When Na2Co3Au in P63/mmc is calculated with DFT-PBE, the a-axis length is 4.914 Å and the c lattice constant is 9.134 Å.

We ran DFT-PBE on rhombohedral aluminium oxide in R3m and found that its a-axis length is 3.040 Å, its c lattice constant is 17.53 Å, its density is 3.620 g/cm^3, its mean nearest-neighbor separation is 1.886 Å, its shortest center-to-vertex distance in the O coordination polyhedron is 1.756 Å and its maximum first-shell bond length around oxygen is 2.010 Å. As measured, Al2O3 (corundum, R-3c) has a density of 4 g/cm³ (ruby).

We ran DFT-PBE on KLiTa2O6 in Pmm2 (-1.6% uniaxial strain along [010]) and found that its a-axis length is 4.006 Å, its cell length b is 7.874 Å, its c lattice constant is 4.076 Å, its density is 6.508 g/cm^3, its mean nearest-neighbor separation is 2.023 Å and its shortest center-to-vertex distance in the Ta coordination polyhedron is 1.867 Å.

We ran DFT (r2SCAN) on monoclinic Ga8P3As3Sb2 in Pm and found that its a-axis length is 6.983 Å, its cell length b is 4.035 Å, its c lattice constant is 13.38 Å, its density is 5.006 g/cm^3, its mean nearest-neighbor separation is 2.422 Å and its interaxial angle β in the conventional cell is 100.0 °.

When monoclinic Al3B5As8 in Cm (+1% biaxial strain in the (010) plane) is calculated with DFT (r2SCAN), the a-axis length is 12.84 Å, the cell length b is 3.565 Å, the c lattice constant is 12.34 Å, the density is 4.317 g/cm^3, the mean nearest-neighbor separation is 2.081 Å and the shortest center-to-vertex distance in the Al coordination polyhedron is 2.181 Å.

We ran DFT-PBE on monoclinic TiRu2IrO8 in P2/m (-0.8% uniaxial strain along [100]) and found that its a-axis length is 4.521 Å, its cell length b is 3.115 Å, its c lattice constant is 9.174 Å, its density is 7.328 g/cm^3, its mean nearest-neighbor separation is 1.974 Å and its shortest center-to-vertex distance in the Ru coordination polyhedron is 1.961 Å.

When orthorhombic SnGe2N4 in Imma (+2% biaxial strain in the (001) plane) is calculated with DFT-PBEsol, the a-axis length is 6.130 Å, the cell length b is 6.171 Å, the c lattice constant is 8.363 Å, the density is 6.718 g/cm^3, the mean nearest-neighbor separation is 1.971 Å and the shortest center-to-vertex distance in the N coordination polyhedron is 1.906 Å.

We ran DFT-PBE on trigonal Mo3RuPt2Si3 in P3m1 and found that its a-axis length is 4.036 Å, its c lattice constant is 10.76 Å, its density is 9.450 g/cm^3 and its mean nearest-neighbor separation is 2.514 Å.

When orthorhombic WCrGe2Si2 in Amm2 (-2% biaxial strain in the (100) plane) is calculated with DFT-PBE, the a-axis length is 4.604 Å, the cell length b is 4.482 Å, the c lattice constant is 7.801 Å, the density is 9.020 g/cm^3, the mean nearest-neighbor separation is 2.551 Å and the shortest center-to-vertex distance in the W coordination polyhedron is 2.559 Å.

We ran DFT-PBEsol on TiHf2NbO8 in Pmmm (-1.2% biaxial strain in the (100) plane) and found that its a-axis length is 3.140 Å, its cell length b is 6.632 Å, its c lattice constant is 6.662 Å, its density is 7.490 g/cm^3, its mean nearest-neighbor separation is 2.008 Å and its shortest center-to-vertex distance in the Hf coordination polyhedron is 2.024 Å.

We ran DFT-PBE on rhombohedral Mn3SnN in R-3m (at 16 GPa) and found that its a-axis length is 5.322 Å, its c lattice constant is 6.738 Å, its density is 8.967 g/cm^3, its mean nearest-neighbor separation is 2.055 Å, its shortest center-to-vertex distance in the N coordination polyhedron is 1.903 Å and its maximum first-shell bond length around nitrogen is 1.903 Å.

We ran DFT-PBEsol on orthorhombic NaLiAl2O4 in C2221 and found that its a-axis length is 7.229 Å, its cell length b is 7.680 Å, its c lattice constant is 6.676 Å, its density is 2.650 g/cm^3 and its mean nearest-neighbor separation is 1.849 Å.

When tetragonal Hf3TiO8 in I-42m is calculated with DFT-PBEsol, the a-axis length is 4.999 Å, the c lattice constant is 10.32 Å, the density is 9.156 g/cm^3, the mean nearest-neighbor separation is 1.974 Å, the shortest center-to-vertex distance in the O coordination polyhedron is 1.853 Å and the maximum first-shell bond length around oxygen is 2.180 Å.

When monoclinic RuNiSi2 in P21 (-0.8% uniaxial strain along [001]) is calculated with DFT-PBEsol, the a-axis length is 4.569 Å, the cell length b is 4.616 Å, the c lattice constant is 4.523 Å, the density is 7.516 g/cm^3, the mean nearest-neighbor separation is 2.362 Å and the shortest center-to-vertex distance in the Si coordination polyhedron is 2.342 Å.

When orthorhombic Al2TaNbO8 in Pnc2 (-0.75% biaxial strain in the (100) plane) is calculated with DFT (r2SCAN), the a-axis length is 4.791 Å, the cell length b is 4.443 Å, the c lattice constant is 11.21 Å, the density is 6.345 g/cm^3, the mean nearest-neighbor separation is 1.883 Å and the shortest center-to-vertex distance in the Al coordination polyhedron is 1.874 Å.

When tetragonal HfZr3O8 in P-4m2 is calculated with DFT-PBE, the a-axis length is 3.616 Å, the c lattice constant is 10.54 Å, the density is 6.985 g/cm^3, the mean nearest-neighbor separation is 2.076 Å, the shortest center-to-vertex distance in the O coordination polyhedron is 2.073 Å and the maximum first-shell bond length around oxygen is 2.079 Å.

When high-temperature clinoenstatite (magnesium metasilicate) in C2/c (+2% uniaxial strain along [010]) is calculated with DFT-PBEsol, the a-axis length is 10.02 Å, the cell length b is 8.903 Å, the c lattice constant is 5.296 Å, the density is 3.051 g/cm^3, the mean nearest-neighbor separation is 1.705 Å and the shortest center-to-vertex distance in the Mg coordination polyhedron is 2.023 Å. Experiment gives unstrained MgSiO3 (enstatite, orthorhombic, Pbca) a density of 3.21 g/cm³.

We ran DFT-PBEsol on trigonal Cu5FeSe6 in P3m1 (-3% biaxial strain in the (0001) plane) and found that its a-axis length is 3.723 Å, its c lattice constant is 18.22 Å, its density is 6.436 g/cm^3, its mean nearest-neighbor separation is 2.316 Å, its shortest center-to-vertex distance in the Se coordination polyhedron is 2.260 Å and its maximum first-shell bond length around selenium is 2.496 Å.

When orthorhombic InGa3As2Sb2 in Cmm2 is calculated with DFT-PBE, the a-axis length is 8.595 Å, the cell length b is 8.636 Å, the c lattice constant is 6.108 Å, the density is 5.254 g/cm^3, the mean nearest-neighbor separation is 2.595 Å and the shortest center-to-vertex distance in the In coordination polyhedron is 2.674 Å.

When monoclinic TaPtS4 in P2/m (at 1 GPa) is calculated with r²SCAN+D3(BJ), the a-axis length is 5.550 Å, the cell length b is 3.498 Å, the c lattice constant is 5.981 Å, the density is 7.212 g/cm^3, the mean nearest-neighbor separation is 2.418 Å and the shortest center-to-vertex distance in the Pt coordination polyhedron is 2.414 Å.

We ran DFT-PBEsol on In5PAs2Sb2 in Cm (-2.4% biaxial strain in the (010) plane) and found that its a-axis length is 14.23 Å, its cell length b is 4.485 Å, its c lattice constant is 10.50 Å, its density is 5.687 g/cm^3, its mean nearest-neighbor separation is 2.612 Å and its shortest center-to-vertex distance in the As coordination polyhedron is 2.597 Å.

We ran DFT-PBE on tetragonal CoCuZnAl in P4mm (at 8 GPa) and found that its a-axis length is 2.839 Å, its c lattice constant is 5.881 Å, its density is 7.528 g/cm^3, its mean nearest-neighbor separation is 2.454 Å and its average nearest-neighbor distance at the 12-coordinate Co site is 2.577 Å.

We ran DFT-PBE on trigonal GeSi3C3Sn in P3m1 and found that its a-axis length is 3.382 Å, its c lattice constant is 11.53 Å, its density is 4.530 g/cm^3 and its mean nearest-neighbor separation is 2.003 Å.

When Ti3C2Si in P63/mmc is calculated with DFT-PBE, the a-axis length is 3.073 Å, the c lattice constant is 17.73 Å, the density is 4.482 g/cm^3 and the mean nearest-neighbor separation is 2.210 Å. In experiments on Ti3C2Si (P63/mmc), a = 3.066 Å (powder, X-ray diffraction) and the density is 4.51 g/cm³ (ceramic, bulk density, near fully dense, minor TiC and TiSi2, immersion).